First-principles data

BEEF-vdW gives In<sub>4</sub>Ag<sub>2</sub>RhBa(11-20) in R-3m (film 11.5 angstroms in thickness) (remark: doubtful) a DOS within ~0.2 eV of E<sub>F</sub> of 0.437 states/eV per atom.
hybrid DFT (HSE06) gives CaLi<sub>2</sub>I<sub>4</sub>(010) in C2/m (film 11.4 angstroms in thickness) an average nearest-neighbor distance ⟨d<sub>NN</sub>⟩ of 2.756 Å, a geometric slab thickness excluding atomic radii of 9.605 Å and a min. internuclear distance of 2.567 Å.
HSEsol predicts that Sn<sub>4</sub>Cu<sub>2</sub>Au(10-11) in R-3m (film 11.2 angstroms in thickness) has a DOS within ~0.2 eV of E<sub>F</sub> of 0.343 states/eV per atom.
SOGGA predicts that CuZrLa(001) in Cmcm (film 4.9 angstroms in thickness) has a WF of 3.04 eV.
rVV10 gives a two-dimensional (2D) nanosheet of GaYI<sub>4</sub> in C2/m (2-layer) a hole conductivity effective mass (directional harmonic mean) of 0.563 m₀.
MGGAC gives GaZn<sub>3</sub>ScO<sub>6</sub> in R3m a calculated largest gap near E<sub>F</sub> of 2.249 eV and a calculated E<sub>LUMO</sub> − E<sub>HOMO</sub> of 2.249 eV.
PBEsol+DMFT predicts that CuPt<sub>3</sub>Mn in Cmcm (remark: not the ground state) has a highest long-lived on-site d-electron moment in the paramagnetic (PM) phase of 3.864 μB and a largest equal-time local magnetic moment of any d shell of 3.984 μB.
mBEEF predicts that silver-site hafnium in chalcopyrite AlAgS<sub>2</sub> (site fraction 1/8) has a calculated largest gap near E<sub>F</sub> of 2.169 eV and a calculated E<sub>LUMO</sub> − E<sub>HOMO</sub> of 0.000 eV. In experiments on undoped AlAgS2 (I-42d), the band gap is 3.13 eV (single crystal, room-temperature gap).